Compound & Symmetry & Case & Functional & Remark & Result & measured \\
\hline
alpha-Fe & - & (110) face, 3.9 Å film & PBEsol & - & magnetic moment 2.58 Bohr magnetons per atom & - \\
vanadium tin sulfide (VSn2S6) & C2/m, monoclinic & nanosheet, 1 layer & PBE+D3(BJ) & - & E_vac − EF 5.98 eV & - \\
B2 ZnAu & - & (110) face, 9.0 Å film & r2SCAN & doubtful: it includes the strain energy of another functional's geometry & surface energy σ 0.90 J m-2 & - \\
Mo & - & (110) face, 19.9 Å film & r2SCAN+D3(BJ)-ATM & - & surface energy σ 3.28 J m-2 & Mo (bcc, Im-3m): mean surface energy = 2.2 J/m² \\
AlGa3N2As2 & P3m1, trigonal & - & AM05 & - & mean density of states in a window of roughly ±0.4 eV centred on EF 0.132 states/eV per atom & - \\
BN & P-6m2, hexagonal & C substituting for N (C_N) (site 2 of 2), 12.5% C & r2SCAN & - & total magnetization of the cell 1 μB; max. atomic spin moment ms 0.313 μB & - \\
HfSn3O8 & C222 & N substituting for O (site 3 of 3), 12.5% N & r2SCAN & - & total magnetization of the cell 1 μB & - \\
3C-SiC & - & - & GFN1-xTB (tight binding) & - & volume 11.3 Å³/atom & volume = 10.35 Å³/atom (diffraction) \\
cadmium sulfide (CdS) & P63mc, hexagonal & Se substituting for S (Se_S) (site 2 of 4), 1 in 24 & PBE & - & substitution energy E_sub 0.10 eV & - \\
ZnCl2 & Pna21 & (100) surface, 12.8 Å film & LDA & - & electron affinity 4.29 eV & - \\
monoclinic GaInO3 & - & (100) face, 12.7 Å film & PBEsol & - & electron affinity 4.93 eV & - \\
ordered Cd0.5Zn0.5Se & R3m, rhombohedral & (11-20) face, 4.2 Å film & HSE06@PBE & - & calculated band gap Eg 2.95 eV & bulk Cd0.5Zn0.5Se (alloy, F-43m): band gap = 2.1 eV (experimental value quoted from Adachi's 2009 compilation) \\
ordered Cd0.5Zn0.5Te & R3m, rhombohedral & - & r2SCAN & - & unit cell dimension a 4.471 Å; c-axis lattice parameter 44.14 Å & - \\
Bi3SbSe3Te3 & - & neutral Te-site vacancy (V_Te) (next to 3 Bi) in a sheet, 20-atom cell & HSE06 & doubtful & electron affinity 4.61 eV & - \\
barium silver oxide (BaAgO2) & - & (001) slab, about 9 Å thick (on the ordered crystal's own axes) & PBE & - & valence band maximum below the vacuum level 4.21 eV & - \\
beta-Si3N4 & - & - & PET-MAD-S 1.6 (machine-learned potential) & - & volume 10.4 Å³/atom & volume = 10.40 Å³/atom (295 K, diffraction) \\